compound & space group & system & experimental value & functional & remark & result \\
\hline
Cu2O4Sr & I41/a & - & - & r²SCAN+rVV10 & - & computed minimum direct band gap 1.06 eV \\
α-Y2Si2O7 & P-1 & interstitial Cu & - & the study of a defect (r²SCAN, against HSE06's band edges) & - & ΔHf of the defect at EF = E_VBM + Eg/2 in its most favorable growth limit 1.83 eV; formation energy of interstitial Cu at mid-gap, referenced to elemental Cu 1.83 eV \\
K2O9Ta5 & P4/mmm & - & - & DFT (r2SCAN) & - & volume 12.8 A^3/atom \\
CGe7Mg16N32Si8 & P1 & - & - & r²SCANh & - & net spin moment 0.00 Bohr magnetons per atom \\
CaO4W & P2/c & - & CaO4W (I41/a): volume = 13.02 Å³/atom (298 K, diffraction) & hybrid DFT (HSE06) & - & volume 12.9 A^3/atom \\
ordered AgGaTe0.5S1.5 & C2 & - & - & r²SCANh & - & volume 23.5 A^3/atom \\
NaGe3Te4 & Cmmm & - & - & r²SCAN+rVV10 & - & formation energy -0.20 eV/atom \\
Ba3O9Sb2Sr & P-1 & - & - & DFT (r2SCAN) & - & shear elastic modulus 32 GPa; modulus of elasticity 85 GPa \\
Hg2ZnS3 & Cmc21 & Zn vacancy & - & the study of a defect in DD-RSH-CAM (with r²SCAN's lattice and size correction) & - & donor level below the CBM (DD-RSH-CAM) 0.64 eV; acceptor charge transition level (CTL) of the defect above EV in DD-RSH-CAM 1.03 eV; DD-RSH-CAM depth of the defect's deepest level from the nearer band edge 0.64 eV \\
Al3AuNb2 & P63/mmc & (20-21) surface plane & - & RPBE & - & RPBE E_ads(H2, molecular) -0.36 eV \\
Ra3GeO5 & I4/mcm & - & - & DFT (r2SCAN) & - & volume 18.8 A^3/atom \\
BiCo2Ho5 & I4/mcm & - & - & r²SCAN+rVV10 & 4f moments left out & largest atom-resolved magnetic moment 1.04 μB; magnetisation μ0M 0.00 T; Fermi-level spin polarization magnitude 0.00 %; magnetic energy difference ΔE = E_other − EFM (lowest-energy other order) -18 meV per magnetic atom \\